{"formula": "orthorhombic AuHO2", "sg": "Pmn2_1", "case": "two-dimensional structure, 5L", "xc": "rVV10", "calculated lowest direct bandgap [eV]": 1.333}
{"formula": "cubic TiCo", "sg": "Pm-3m", "xc": "LDA", "remark": "doubtful", "net spin moment [μ_B/atom]": 0.11}
{"formula": "TaNb2N3", "sg": "R32", "xc": "r2SCAN", "E_form [eV per atom]": -1.37}
{"formula": "rock-salt CrN", "sg": "Fm-3m", "xc": "PBEsol", "remark": "not the ground state", "unit-cell parameter a [Å]": 4.052, "mass density [g cm⁻³]": 6.588, "mean nearest-neighbour (NN) spacing [Å]": 2.026, "closest atom–atom distance [Å]": 2.026, "measured": "a = 4.149 Å (face centred cubic), density = 6.12 g/cm³ (fcc)"}
{"formula": "cotunnite (PbCl2)", "sg": "Pnma", "case": "(010) surface, 9.0 Å film", "xc": "HSE06@PBE", "calculated bandgap energy [eV]": 4.50, "measured": "bulk PbCl2 (orthorhombic, Pnma): band gap = 4.88 eV (298 K)"}
{"formula": "rhombohedral PbCdSSe", "sg": "R3m", "case": "neutral Se_{Pb} defect, periodic cell with 28 atoms", "xc": "rVV10", "avg. 1NN radial relaxation around the defect (+ outward, − inward) [Å]": 0.164, "maximum atomic displacement in the host lattice [Å]": 0.349}
{"formula": "CoPtNi6Si8", "sg": "Pm", "xc": "PET-OMat-S (machine-learned potential)", "polycrystalline transverse sound velocity [km s⁻¹]": 3.132, "elastic-constant Debye temperature T_D [K]": 450.4}
{"formula": "B20 MnSi", "sg": "P2_13", "case": "(001) face, d_slab = 6.8 Å", "xc": "PBE", "DOS near E_F (about ±0.2 eV) [states/eV per atom]": 0.604, "spin polarisation of the electronic states near the Fermi level [%]": -30.25, "largest atomic spin magnetic moment [μ_B]": 2.686}
{"formula": "β-SrSi2", "sg": "I41/amd", "case": "K substituting for Sr, 1 in 10", "xc": "r2SCAN", "substitution energy E_sub [eV]": 1.89}
{"formula": "orthorhombic Ba2ZnBi2", "sg": "Ibam", "xc": "PBE", "V/N [Å³/atom]": 38.8, "measured": "volume = 36.96 Å³/atom (200 K, diffraction)"}
{"formula": "orthorhombic WCu", "sg": "Cmme", "case": "(001) face, d_slab = 8.0 Å", "xc": "PBE", "remark": "doubtful", "density of states at the Fermi level [states/eV per atom]": 0.704}
{"formula": "In2Ga3As5", "sg": "R3m", "case": "neutral In interstitial, 30-atom cell, from the pure elements", "xc": "PET-MAD-S 1.6+D3(BJ) (machine-learned potential)", "defect formation enthalpy ΔH_f [eV]": 2.39}
{"formula": "trigonal TaWMo2N4", "sg": "P3m1", "xc": "PBE", "DOS near E_F (about ±0.4 eV) [states/eV per atom]": 0.351}
{"formula": "trigonal ZrTa2C3", "sg": "P-3m1", "case": "(11-20) face, d_slab = 9.6 Å", "xc": "r²SCAN+SOC", "remark": "doubtful: it includes the strain energy of another functional's geometry", "surface energy [J/m2]": 3.45}
{"formula": "monoclinic Al3InGaP3As2", "sg": "Pm", "xc": "LDA", "average electron effective mass [m₀]": 0.14}
{"formula": "cubic Ga3BAs4", "sg": "P-43m", "xc": "MACE-MPA-0 (machine-learned potential)", "excess enthalpy over a mechanical mixture of F-43m BAs and F-43m GaAs [meV per atom]": 115.9}
{"formula": "KI", "case": "(001) thin film, film thickness ~10 Å", "xc": "r²SCAN+D4", "electron affinity χ [eV]": 1.19}
{"formula": "α-NaN3", "case": "(100) face, d_slab = 11.8 Å", "xc": "LDA", "remark": "doubtful: it includes the strain energy of another functional's geometry", "surface energy [J/m2]": 0.25}
{"formula": "monoclinic SnPbSTe", "sg": "Cm", "case": "(010) face, d_slab = 4.4 Å", "xc": "r2SCAN", "valence band maximum below the vacuum level [eV]": 4.89}
{"formula": "HfNF", "sg": "P-1", "xc": "HSE06@PBE", "calculated lowest direct bandgap [eV]": 4.286}
{"formula": "tetragonal WMoGeSi3", "sg": "P4mm", "case": "neutral Ge_{Mo} defect, pure-element reservoirs, 24-atom supercell", "xc": "PET-OMat-S (machine-learned potential)", "defect formation enthalpy ΔH_f [eV]": 4.82}
{"formula": "monoclinic YAl2N3", "sg": "P2_1/m", "case": "(100) face, d_slab = 16.7 Å", "xc": "r²SCAN+SOC", "electron affinity χ [eV]": 2.80}
{"formula": "orthorhombic Mg2SnO4", "sg": "Pbam", "case": "(100) face, d_slab = 7.8 Å", "xc": "PBE", "remark": "doubtful: it includes the strain energy of another functional's geometry", "surface energy [J/m2]": 1.53}
{"formula": "triclinic LiBeBO3", "sg": "P-1", "case": "(010) face, d_slab = 7.9 Å", "xc": "HSE06@PBE", "calculated bandgap energy [eV]": 6.24}